Task: estimate the LDA result for the (110) surface of ThSiO4 (I41/amd) (5.0 Å film).
Answer: calculated band gap 3.73 eV

Task: estimate the HSE06 result for a 2D sheet of ZrSnS2Se2 (Pm) (1 ML).
Answer: calculated band gap 0.32 eV

Task: estimate the r²SCAN+D3(BJ) result for a (001) slab of AgCuSn (roughly 13 angstroms thick).
Answer: calculated band gap 0.00 eV

Task: estimate the PBEsol result for the (11-20) surface of RuCoNi (P3m1) (5.1 Å film).
Answer: calculated band gap 0.00 eV

Q: What does HSE06@PBE give for an alpha-quartz-type BeF2(0001) slab (film 10.6 angstroms in thickness)?
A: The calculated band gap is 9.42 eV.

Q: What does PBE give for an ordered InSb0.5As0.5(100) slab (P-4m2) (film 20.4 angstroms in thickness) (remark: doubtful: the gap is so narrow that the bands may be crossed or inverted)?
A: The calculated band gap is 0.11 eV.
When InSb0.5As0.5 (alloy, zinc blende, F-43m) is measured, the band gap is 0.11 eV (film, 5 K, magneto-infrared transmission).

Task: estimate the PBEsol result for a CoPtPdNi(110) slab (P4mm) (film 7.5 angstroms in thickness).
Answer: calculated band gap 0.00 eV

Q: What does r2SCAN give for a Ta2O5(100) slab (Cmmm) (film 5.8 angstroms in thickness)?
A: The calculated band gap is 2.78 eV.
When Ta2O5 (phase not stated) is measured, the band gap is 4.0 eV (n-type).

Q: What does PBE0@PBE give for the (110) surface of zinc-blende ZnS (F-43m) (11.4 Å film)?
A: The calculated band gap is 4.32 eV.
Experimentally, bulk ZnS (β, F-43m) has a band gap of 3.66 eV.

Task: estimate the PBEsol result for a 2D sheet of PbS.
Answer: calculated band gap 1.35 eV

Task: estimate the PBEsol result for a 2D sheet of rhombohedral CrBr3 (1 ML).
Answer: calculated band gap 1.50 eV
When bulk CrBr3 (R-3) is measured, the optical gap is 1.48 eV (1.6 K, photoluminescence).

Q: What does RPBE give for Cs2SnBr2I4 (Imm2)?
A: The calculated band gap is 0.49 eV.
Experimentally, Cs2SnBr2I4 (alloy, Fm-3m) has an optical gap of 1.4 eV (film, UV-vis-NIR absorption edge).

Q: What does PBEsol give for NbRu2Al (P4/mmm)?
A: The calculated band gap is 0.00 eV.

Q: What does PBE give for YH2F (P6/mmm)?
A: The calculated band gap is 1.29 eV.

Task: estimate the r2SCAN result for an ordered Ga0.8Al0.2As(100) slab (Imm2) (film 6.0 angstroms in thickness).
Answer: calculated band gap 0.55 eV
Experiment gives Ga0.8Al0.2As (alloy, F-43m) a band gap of 1.7 eV (film, host layers of quantum well solar cell).

Task: estimate the PBEsol result for a 2D sheet of InGaNSb (Cm) (2-layer slab).
Answer: calculated band gap 0.00 eV

Task: estimate the PBEsol result for a sheet of Pb4SO3.
Answer: calculated band gap 1.51 eV

Task: estimate the HSE06@PBE result for Cs2ZnS2O6 (R-3m).
Answer: calculated band gap 5.48 eV

Q: What does r²SCAN+rVV10 give for B3 AlP?
A: The calculated band gap is 1.91 eV.
Experiment gives it a band gap of 2.45 eV (300 K, indirect).

Task: estimate the LDA result for an ordered InP0.8As0.2(11-20) slab (R3m) (film 4.2 angstroms in thickness).
Answer: calculated band gap 1.79 eV

Task: estimate the HSE06@PBE result for Rb2KAsF6 (Fm-3m).
Answer: calculated band gap 5.95 eV

Task: estimate the PW91 result for the (100) surface of Ta2CN (Imm2) (6.0 Å film).
Answer: calculated band gap 0.00 eV

Q: What does RPBE give for La3In (Fm-3m)?
A: The calculated band gap is 0.00 eV.
As measured, La3In (Pm-3m) has a band gap of 0 eV (a metal, no gap).

Task: estimate the LDA result for the (11-20) surface of GaAlN2 (R-3m) (4.4 Å film).
Answer: calculated band gap 0.00 eV

Task: estimate the PBEsol result for a B2 CsCl(110) slab (film 8.6 angstroms in thickness).
Answer: calculated band gap 4.39 eV
Measurements on bulk CsCl (CsCl type, Pm-3m) find a band gap of 8.3 eV (mostly low-temperature values).

Task: estimate the PBE+D4 result for Sb2Te3 (R-3m).
Answer: calculated band gap 0.00 eV
Experimentally, it has a band gap of 0.3 eV (rhombohedral).

Q: What does PBE0@PBE give for the (010) surface of Al2GeSiO7 (Cm) (3.9 Å film)?
A: The calculated band gap is 3.76 eV.

Task: estimate the PBE+D3(BJ) result for a sheet of Sb2SeTe2 (R3m) (3 layers).
Answer: calculated band gap 0.15 eV
Experiment gives bulk Sb2SeTe2 (R-3m) a band gap of 0.34 eV (296 K, optical transmission).

Q: What does LDA give for BN (P-6m2)?
A: The calculated band gap is 4.15 eV.
As measured, it has an optical gap of 6.04 eV (deep-UV cryogenic micro-photoluminescence of the exciton).

Q: What does PBE give for an In3GaP2As2(010) slab (Cm) (film 6.2 angstroms in thickness)?
A: The calculated band gap is 0.48 eV.

Q: What does rev-vdW-DF2 give for Ga2AlNAs2 (I-4m2)?
A: The calculated band gap is 0.00 eV.

Task: estimate the PBEsol result for a wurtzite InN(11-20) slab (film 7.2 angstroms in thickness).
Answer: calculated band gap 0.52 eV
As measured, bulk InN (P63mc) has a band gap of 0.7 eV (approximate).